With r²SCAN, we obtain for hexagonal B₈Lu₃Sc (space group P6/mmm, #191) (+1% isotropic strain within the (112̄0) plane) an atomic volume of 11.0 Å^3/atom.

Calculations on tetragonal BaCd₃Zn (space group I4mm, #107) with HISS yield an atomic volume of 27.3 Å^3/atom.

Calculations on monoclinic BrClH₂K₄ (space group P2/m, #10) (+1.5% isotropic strain within the (001) plane) with PET-OMat-S (machine-learned potential) yield an atomic volume of 30.0 Å^3/atom.

With PET-MAD-S 1.6 (machine-learned potential), we obtain for rhombohedral GaRuSr₂ (space group R3m, #160) (-0.75% isotropic strain within the (0001) plane) an atomic volume of 32.2 Å^3/atom.

With r2SCAN+rVV10, we obtain for cubic Co₄Ge₄NbTa₃ (space group P4̄3m, #215) ([110] axis strained uniaxially by +1%) an atomic volume of 15.1 Å^3/atom.

Calculations on rhombohedral ordered ZnS₀.₅Te₀.₅ (space group R3m, #160) (+3% isotropic strain within the (101̄0) plane) with Stillinger-Weber (force field) yield an atomic volume of 25.1 Å^3/atom.

With MEAM (force field), we obtain for 27R-SiC (space group R3m) (-1.5% uniaxial strain along [1-100]) an atomic volume of 10.3 Å^3/atom. In experiments on unstrained SiC (27-layer polytype, R3m), the volume is 10.34 Å³/atom (diffraction).

With HSE06+D3(BJ), we obtain for monoclinic arsenic triselenide ([001] axis strained uniaxially by -3%) an atomic volume of 23.5 Å^3/atom. As measured, unstrained As2Se3 (P21/c) has a volume of 25.93 Å³/atom (diffraction).

Calculations on orthorhombic AuOSeY (space group Cmme, #67) with r²SCAN yield an atomic volume of 18.8 Å^3/atom.

With r²SCAN, we obtain for InGaAl4P2Sb4 (space group Cm) an atomic volume of 27.0 Å^3/atom.

Calculations on tetragonal ordered Sn₀.₁₂₅Ge₀.₂₅Si₀.₆₂₅ (space group P4̄2m, #111) ([001] axis strained uniaxially by -1%) with PBEsol yield an atomic volume of 22.1 Å^3/atom.

With AM05, we obtain for MgAg2SnSe4 (space group I-42m) (+0.5% biaxial strain in the (100) plane) an atomic volume of 27.1 Å^3/atom.

With rVV10, we obtain for trigonal PtSSe₇Zr₃ (space group P3m1, #156) an atomic volume of 24.7 Å^3/atom.

Calculations on tetragonal Nb₅Ru (space group P4/mmm, #123) ([100] axis strained uniaxially by +1.6%) with PET-OMat-S (machine-learned potential) yield an atomic volume of 17.6 Å^3/atom.

With MACE-MPA-0 (machine-learned potential), we obtain for monoclinic Co₆LuSc₃Ti₂ (space group Cm, #8) an atomic volume of 14.9 Å^3/atom.

With PET-MAD-S 1.6 (machine-learned potential), we obtain for CuAu-ordered GaAlAs2 (space group P-4m2) (at 8 GPa) an atomic volume of 20.8 Å^3/atom.

With r2SCAN+SOC, we obtain for tetragonal LaRu₂Sn₂Y (space group P4mm, #99) an atomic volume of 24.1 Å^3/atom.

Calculations on trigonal C₃NbSiW (space group P3m1, #156) (+1.6% isotropic strain within the (101̄0) plane) with LDA yield an atomic volume of 12.2 Å^3/atom.

Calculations on monoclinic Cd₃S₃SeTeZn₂ (space group Cm, #8) with optB88-vdW yield an atomic volume of 26.1 Å^3/atom.

Calculations on cubic CoZn (space group Pm3̄m, #221) with HISS (remark: doubtful) yield an atomic volume of 13.7 Å^3/atom.

With PBEsol, we obtain for Cd2SnPbGe2P2As2 (space group P1) an atomic volume of 23.9 Å^3/atom.

With HSE06, we obtain for tetragonal Bi₂CdSi (space group I4̄2d, #122) an atomic volume of 33.5 Å^3/atom.

Calculations on trigonal HgS₂Sn (space group P3m1, #156) ([112̄0] axis strained uniaxially by +1.5%) with r²SCAN yield an atomic volume of 28.3 Å^3/atom.

With r²SCAN, we obtain for tetragonal Cr₂Pt₃ (space group I4/mmm, #139) (remark: doubtful: it relaxed to a cell whose proportions differ from the given one's by over 8%) an atomic volume of 14.8 Å^3/atom.